{"compound": "tetragonal Tb₄As₃Se", "space_group": "#139", "method": "r2SCAN+rVV10", "bulk modulus [GPa]": 88}
{"compound": "orthorhombic Pd₂Nb", "space_group": "#71", "method": "r2SCAN", "bulk modulus [GPa]": 211}
{"compound": "FeVO4", "space_group": "Cmcm", "observed": "FeVO4 (P2/c): bulk modulus 174 GPa (high-pressure powder XRD)", "method": "r2SCAN", "bulk modulus [GPa]": 100}
{"compound": "La2YAs2", "space_group": "R-3m", "method": "r2SCAN", "bulk modulus [GPa]": 50}
{"compound": "D022 niobium trialuminide", "method": "r2SCAN", "bulk modulus [GPa]": 136}
{"compound": "hexagonal Au₁₅Pt", "space_group": "#187", "method": "r2SCAN", "bulk modulus [GPa]": 158}
{"compound": "monoclinic Rb₆Si₂O₇", "space_group": "#14", "method": "r2SCAN", "bulk modulus [GPa]": 42}
{"compound": "orthorhombic Er₃Sb₂Se", "space_group": "#71", "method": "r2SCAN", "bulk modulus [GPa]": 73}
{"compound": "rhombohedral Zn₂Th₂Te", "space_group": "#166", "method": "r2SCAN", "bulk modulus [GPa]": 79}
{"compound": "LuBi(BO3)2", "space_group": "R-3", "method": "r2SCAN+rVV10", "bulk modulus [GPa]": 148}
{"compound": "tetragonal CuRbO", "space_group": "#139", "method": "r2SCAN", "bulk modulus [GPa]": 31}
{"compound": "orthorhombic Ga₂SeS", "space_group": "#62", "method": "r2SCAN+D4", "bulk modulus [GPa]": 32}
{"compound": "2H-WS2", "space_group": "P63/mmc", "observed": "bulk modulus 61 GPa", "method": "r2SCAN", "bulk modulus [GPa]": 44}
{"compound": "CaNi2F6", "space_group": "Pbcn", "method": "r2SCAN", "bulk modulus [GPa]": 86}
{"compound": "hexagonal Ni₅Sc", "space_group": "#191", "method": "r2SCAN", "bulk modulus [GPa]": 178}
{"compound": "tetragonal Ga₂Cu₂Ca", "space_group": "#129", "method": "r2SCAN", "bulk modulus [GPa]": 79}